First-principles data

## CoCl2, sheet, two layers, turned 180°, Cl over a deeper Cl
LDA results
largest spin moment on one atom: 2.403 μB

## VTe₂, isolated sheet
LDA results
largest spin moment on one atom: 0.806 μB

## Fe2PtB3 [Cmcm]
r2SCAN results
remark: not the ground state
largest spin moment on one atom: 1.651 μB

## Cs₂V₂I₃Br₃ [No. 164], (2+2) SL
RPBE results
remark: not the ground state
largest spin moment on one atom: 2.993 μB

## SrEuTl4 [P-6m2], 1 + 1 superlattice
PW91+U results
largest spin moment on one atom: 6.899 μB

## calcite-type MnCO₃
LDA results
remark: not the ground state
largest spin moment on one atom: 4.801 μB
measured: ordered moment 5 μB (calcite, for Mn)

## PrSbTe [No. 129]
HSE03 results
largest spin moment on one atom: 1.905 μB

## VGeO4 [Cmmm], 1 + 1 superlattice
PBEsol results
largest spin moment on one atom: 0.916 μB

## BaSrMn₂O₆ [No. 187], (1+1) SL
r2SCAN results
largest spin moment on one atom: 2.806 μB

## TiVO₄ [No. 113], (2+2) SL
PBE+U results
largest spin moment on one atom: 0.997 μB

## 2H-BaMnO3 [P63/mmc]
r2SCAN results
remark: not the ground state
largest spin moment on one atom: 2.810 μB
measured: ordered moment 1.31 μB (for Mn, 1.7 K, neutron powder diffraction)

## MnBi₂Te₄, isolated sheet, parallel-stacked bilayer, Te on top of Te
PBE+rVV10L+U results
largest spin moment on one atom: 4.492 μB

## Mn6ZnHgCN [P4mm], 1 + 1 superlattice
PBE results
remark: doubtful
largest spin moment on one atom: 3.050 μB

## MoVSe₄ [No. 187]
LDA results
largest spin moment on one atom: 0.586 μB

## VS₂ [No. 122]
LDA results
largest spin moment on one atom: 0.911 μB

## EuCd₂SbAs [No. 156], (1+1) SL
RPBE results
largest spin moment on one atom: 6.989 μB